Simulation summary

RuAgPt2 (P3m1)
functional: SevenNet-0 (machine-learned potential)
G_VRH: 36.68 GPa
Young's modulus E in the Hill approximation: 103.8 GPa
C11: 305.9 GPa
C12: 196.6 GPa
C13: 147.4 GPa
C33: 263.6 GPa

delafossite InCuO2 (R-3m)
functional: PBEsol
G_VRH: 36.84 GPa
Young's modulus E in the Hill approximation: 101.3 GPa
C11: 177.7 GPa
C12: 77.60 GPa
C13: 108.8 GPa
C33: 336.9 GPa

wurtzite AlN (P63mc)
functional: PET-OMAD-S (machine-learned potential)
G_VRH: 117.0 GPa
Young's modulus E in the Hill approximation: 292.1 GPa
C11: 370.1 GPa
C12: 130.8 GPa
C13: 93.80 GPa
C33: 362.1 GPa
expt.: shear modulus 131 GPa, Young's modulus 330 GPa (substrate ceramic), C11 410 GPa (wurtzite, 300 K), C12 149 GPa, C13 100 GPa (wurtzite, 300 K), C33 395 GPa (hexagonal, single crystal, 298 K)

rutile hafnium oxide (P4₂/mnm)
functional: PBEsol
G_VRH: 105.9 GPa
Young's modulus E in the Hill approximation: 275.2 GPa
C11: 283.3 GPa
C12: 202.3 GPa
C13: 157.3 GPa
C44: 105.1 GPa
expt.: HfO2 (P21/c): shear modulus 109.2 GPa (powder, sonic resonance at room temperature); HfO2 (monoclinic, P21/c): Young's modulus 240 GPa (298 K)

rhombohedral O₂PtSn (R3̄m)
functional: PET-OMat-S (machine-learned potential)
G_VRH: 20.43 GPa
Young's modulus E in the Hill approximation: 57.74 GPa
C11: 113.3 GPa
C12: 82.92 GPa
C13: 113.0 GPa
C33: 278.2 GPa

cubic Pb₃S₄Sc (Pm3̄m)
functional: PBEsol
G_VRH: 27.77 GPa
Young's modulus E in the Hill approximation: 73.04 GPa
maximum zone-centre vibrational frequency of the computational cell: 186.7 cm-1
Poisson's ratio from the Hill-averaged bulk and shear moduli: 0.315
speed of sound (longitudinal, polycrystalline): 3.854 km/s
polycrystalline transverse sound velocity: 2.003 km/s

SrZnAsF (P4/nmm)
functional: PBEsol
G_VRH: 33.23 GPa
Young's modulus E in the Hill approximation: 84.11 GPa
C11: 134.2 GPa
C12: 23.58 GPa
C13: 38.18 GPa

hexagonal La2O3 (P-3m1), at 8 GPa
functional: PBEsol
G_VRH: 55.52 GPa
Young's modulus E in the Hill approximation: 148.8 GPa
C11: 264.1 GPa
C12: 166.2 GPa
C13: 118.8 GPa